First-principles data

CsF5Rb4 (space group C2/m, no. 12); PET-MAD-S 1.6+D3(BJ) (machine-learned potential); volume per atom: 22.8 Å³ per atom
BeCdS4Zn2 (space group Amm2, no. 38); vdW-DF2; volume per atom: 21.4 Å³ per atom
ILiPbSe (space group R3m, no. 160); r2SCAN; volume per atom: 28.9 Å³ per atom
Rb2CdZnF6 (space group Fm-3m); r2SCAN; volume per atom: 15.4 Å³ per atom
CN4Ta3V2 (space group P-6m2, no. 187); r²SCAN-L; volume per atom: 10.2 Å³ per atom
AgAuGa2Se4 (space group I-4); r²SCAN+rVV10; volume per atom: 24.3 Å³ per atom
Ba2ScSr (space group Pmmm, no. 47); PET-MAD-S 1.6 (machine-learned potential); volume per atom: 47.1 Å³ per atom
CdHg2Se5Zn2 (space group R3m, no. 160); r²SCAN+D4; volume per atom: 26.3 Å³ per atom
Lu2InGaN4 (space group Amm2); PBEsol; volume per atom: 14.9 Å³ per atom
AgAuNb (space group P63/mmc, no. 194); MACE-MPA-0 (machine-learned potential); volume per atom: 17.4 Å³ per atom
Cu2CdGeTe4 (space group I-42m), +1.6% uniaxial strain along [001]; MS1; volume per atom: 28.4 Å³ per atom
Nb4Cr (space group I4/m); PET-OMat-S (machine-learned potential); volume per atom: 17.0 Å³ per atom
BaIn4N4Sr3 (space group I4mm, no. 107); PET-OMAD-S (machine-learned potential); volume per atom: 21.1 Å³ per atom
BGaTa2 (space group P63/mmc, no. 194); SCAN; volume per atom: 14.6 Å³ per atom
LiRuBr6 (space group R-3); PBEsol (remark: not the ground state; doubtful); volume per atom: 23.9 Å³ per atom
Al3Pd2Pt (space group P4/mmm, no. 123); SOGGA; volume per atom: 14.1 Å³ per atom
gamma′-gallium selenide, (0001)-plane biaxial strain: -4.5%; PBEsol+D3; volume per atom: 22.3 Å³ per atom; vs measured: unstrained GaSe (P63/mmc): volume = 24.24 Å³/atom (diffraction)
Sr2Se5S (space group P1); PBEsol; volume per atom: 27.0 Å³ per atom
PdSi5V4 (space group P4/mmm, no. 123); HSE06; volume per atom: 13.0 Å³ per atom
BSi2As (space group I-42d), -0.75% biaxial strain in the (001) plane; PET-MAD-S 1.6+D3(BJ) (machine-learned potential); volume per atom: 15.9 Å³ per atom
NbVB8 (space group C2/m), at 12 GPa; r2SCAN; volume per atom: 8.1 Å³ per atom
CoZr2 (space group I4/mcm, no. 140); HSE03; volume per atom: 18.3 Å³ per atom; vs measured: volume = 18.62 Å³/atom (diffraction)
ZrRuNiIn (space group F-43m); r²SCAN+rVV10; volume per atom: 16.1 Å³ per atom
Bi3AlTe6 (space group R3m); LDA; volume per atom: 31.2 Å³ per atom
BaO6PtTe (space group P312, no. 149); PBEsol; volume per atom: 15.3 Å³ per atom
Ru2Al3 (space group I4/mmm), +1% uniaxial strain along [100]; r²SCAN+rVV10+SOC; volume per atom: 13.5 Å³ per atom
Ge4MoTi (space group C2/m, no. 12); GAM; volume per atom: 15.0 Å³ per atom
HfSbZr (space group C2/c, no. 15); PBEsol; volume per atom: 21.7 Å³ per atom
In3Pd3Pt3Sc2Zr (space group Imm2, no. 44), (100)-plane biaxial strain: -1%; PBEsol; volume per atom: 17.1 Å³ per atom
AgAl2C2Cl8CuO2 (space group P1, no. 1), ε_[010] = +0.75%, uniaxial; r²SCAN+D3(BJ); volume per atom: 23.7 Å³ per atom
NbPt3 (space group I4/mmm, no. 139); optB88-vdW; volume per atom: 16.1 Å³ per atom; vs measured: NbPt3 (P21/m): volume = 15.35 Å³/atom (diffraction)
Pb7SnSe8 (space group Fm-3m); LDA; volume per atom: 26.9 Å³ per atom